r2SCAN gives a Si atom occupying a Ga lattice site (site 2 of 3) in hexagonal ordered SrGa₁.₅Al₀.₅ (P-6m2, No. 187) (1 out of 12) a cell parameter a of 4.326 Å, a c of 9.620 Å, a ⟨d_NN⟩ (dopant site, 3-fold coordination) of 2.497 Å and a relative change in volume per atom of -0.926 %.
PBEsol gives Ba2CN2BrI (Cm) a cell parameter a of 10.38 Å, a b-axis lattice constant of 4.651 Å and a c of 8.070 Å.
PBEsol predicts that cubic NbMnFeAl (F-43m, No. 216) has a cell parameter a of 5.886 Å, a density ρ of 7.513 g/cm³, an avg. NN distance r_NN of 2.549 Å and a minimum distance between any two atoms of 2.549 Å.
r2SCAN gives Mo substituting for Ga in InGaS3 (P61) (1 in 6) a cell parameter a of 6.817 Å, a c of 18.09 Å, a ⟨d_NN⟩ (dopant site, 4-fold coordination) of 2.300 Å and a relative change in volume per atom of 1.304 %.
HSE06 gives wurtz-stannite Cu₂HgSiS₄ a cell parameter a of 7.627 Å, a b-axis lattice constant of 6.516 Å and a c of 6.292 Å. In the lab, it shows a = 7.592, b = 6.484, c = 6.269 Å (cell quoted from ICSD entry 627928, on the paper's own axes).
PBEsol predicts that tetragonal Pd₉NiIn₂ (P4/mmm, No. 123) has a cell parameter a of 3.936 Å and a c of 11.58 Å.
PBEsol gives orthorhombic Co₂PtNi₃ (Amm2, No. 38) a cell parameter a of 4.071 Å, a b-axis lattice constant of 2.570 Å and a c of 13.02 Å.
r2SCAN predicts that an In atom occupying a Ru lattice site in tetragonal RuSn₂ (I4/mcm, No. 140) (1 out of 8) has a cell parameter a of 6.521 Å, a c of 5.742 Å, a ⟨d_NN⟩ (dopant site, 10-fold coordination) of 2.948 Å and a relative change in volume per atom of 3.640 %.
r2SCAN+rVV10 gives O substituting for F (3-fold site) in NiF4 (P-1) (1 in 28) a cell parameter a of 3.044 Å, a b-axis lattice constant of 3.046 Å, a c of 7.701 Å, a ⟨d_NN⟩ (dopant site, 3-fold coordination) of 1.867 Å and a relative change in volume per atom of -0.366 %.
HSE06 predicts that tetragonal LiSrBi (P4/nmm, No. 129) has a cell parameter a of 4.825 Å, a c of 7.541 Å, a density ρ of 5.741 g/cm³, an avg. NN distance r_NN of 3.096 Å and an average distance d_avg from Bi to the 4 nearest atoms of 2.940 Å.
r2SCAN gives tetragonal Zn₂GeSiN₄ (I-42m, No. 121) a cell parameter a of 4.309 Å and a c of 9.227 Å.
HSE06 predicts that Ba2Se3 (Cmc21) has a cell parameter a of 8.585 Å, a b-axis lattice constant of 9.188 Å and a c of 8.471 Å.
r2SCAN predicts that a C atom occupying a Si lattice site in orthorhombic Cu₂ZnSiSe₄ (1 out of 4) has a cell parameter a of 7.670 Å, a b-axis lattice constant of 6.703 Å, a c of 6.391 Å, a ⟨d_NN⟩ (dopant site, 4-fold coordination) of 2.045 Å and a relative change in volume per atom of -2.796 %.
r2SCAN gives a Hf atom occupying a Pt lattice site in A15 Nb₃Pt (1 out of 8) a cell parameter a of 5.194 Å, a ⟨d_NN⟩ (dopant site, 12-fold coordination) of 2.933 Å and a relative change in volume per atom of 1.314 %.
r2SCAN gives Si substituting for Sb (next to 4 In) in In3Ga3As4Sb2 (Pmm2) (1 in 4) a cell parameter a of 4.199 Å, a b-axis lattice constant of 4.202 Å, a c of 18.33 Å, a ⟨d_NN⟩ (dopant site, 4-fold coordination) of 2.593 Å and a relative change in volume per atom of -2.398 %.
r2SCAN+D3(BJ) gives I substituting for S (site 4 of 4) in V2TaMoS8 (Pmm2) (1 in 16) a cell parameter a of 3.238 Å, a b-axis lattice constant of 12.35 Å, a c of 5.612 Å, a ⟨d_NN⟩ (dopant site, 3-fold coordination) of 2.727 Å and a relative change in volume per atom of 3.560 %.
r2SCAN gives tetragonal Ir₂Ni (I4/mmm, No. 139) a cell parameter a of 2.697 Å, a c of 10.81 Å, a density ρ of 18.71 g/cm³, an avg. NN distance r_NN of 2.595 Å and a minimum distance between any two atoms of 2.595 Å.
r2SCAN gives CsNbP2O8 (C2/m) a cell parameter a of 8.737 Å, a b-axis lattice constant of 5.260 Å and a c of 8.865 Å.
r2SCAN predicts that an Al atom occupying a B lattice site in hexagonal CaNi₄B (P6/mmm, No. 191) (1 out of 6) has a cell parameter a of 5.003 Å, a c of 6.917 Å, a ⟨d_NN⟩ (dopant site, 6-fold coordination) of 2.261 Å and a relative change in volume per atom of 2.438 %.
r2SCAN predicts that Sn substituting for Mn (5-fold site) in Mn4N3 (I4/mmm) (1 in 20) has a cell parameter a of 4.220 Å, a c of 8.147 Å, a ⟨d_NN⟩ (dopant site, 5-fold coordination) of 2.214 Å and a relative change in volume per atom of 2.656 %.
r2SCAN predicts that rhombohedral MgZnAl₄O₈ (R3m, No. 160) has a cell parameter a of 5.702 Å and a c of 14.14 Å.
r2SCAN predicts that In2TeSe (R-3m) has a cell parameter a of 4.284 Å and a c of 20.91 Å.
r2SCAN predicts that a Mg atom occupying a Zn lattice site (site 3 of 3) in trigonal CdHg₄Zn₃S₈ (P3m1, No. 156) (1 out of 9) has a cell parameter a of 4.033 Å, a c of 26.78 Å, a ⟨d_NN⟩ (dopant site, 4-fold coordination) of 2.491 Å and a relative change in volume per atom of 0.640 %.
r2SCAN predicts that cubic TiNbMo₂ (F-43m, No. 216) has a cell parameter a of 6.374 Å.
r2SCAN gives a Ga atom occupying a Mg lattice site in tetragonal ordered Mg₀.₅Hg₀.₅Se (I-42d, No. 122) (1 out of 10) a cell parameter a of 6.055 Å, a c of 12.18 Å, a ⟨d_NN⟩ (dopant site, 4-fold coordination) of 2.453 Å and a relative change in volume per atom of 0.344 %.
r2SCAN gives a Ra atom occupying a Cs lattice site in trigonal CsNO₂ (P3₁21, No. 152) (1 out of 9) a cell parameter a of 5.857 Å, a c of 7.883 Å, a ⟨d_NN⟩ (dopant site, 10-fold coordination) of 3.034 Å and a relative change in volume per atom of -3.346 %.
r2SCAN+rVV10 gives Cu substituting for In in InSiTe3 (P-31m) (1 in 6) a cell parameter a of 7.015 Å, a c of 7.200 Å, a ⟨d_NN⟩ (dopant site, 6-fold coordination) of 2.840 Å and a relative change in volume per atom of -2.192 %.
r2SCAN predicts that As substituting for Sb (site 1 of 2) in In6AlP5Sb2 (P1) (1 in 4) has a cell parameter a of 4.234 Å, a b-axis lattice constant of 7.320 Å, a c of 12.71 Å, a ⟨d_NN⟩ (dopant site, 4-fold coordination) of 2.638 Å and a relative change in volume per atom of -1.505 %.
r2SCAN gives CsRbSn2O3 (R-3m) a cell parameter a of 6.139 Å and a c of 16.15 Å.
r2SCAN predicts that Na substituting for Sr in Sr2RuAlO6 (Fm-3m) (1 in 8) (remark: not the ground state) has a cell parameter a of 7.679 Å, a ⟨d_NN⟩ (dopant site, 12-fold coordination) of 2.734 Å and a relative change in volume per atom of -1.058 %.
r2SCAN predicts that V2PdAuS4 (P-3m1) has a cell parameter a of 3.176 Å and a c of 15.01 Å.
PBEsol predicts that a Te atom occupying a Zr lattice site in tetragonal BaZrO₃ (I4/mcm, No. 140) (1 out of 8) has a cell parameter a of 5.911 Å, a c of 8.420 Å, a ⟨d_NN⟩ (dopant site, 6-fold coordination) of 2.160 Å and a relative change in volume per atom of 0.945 %.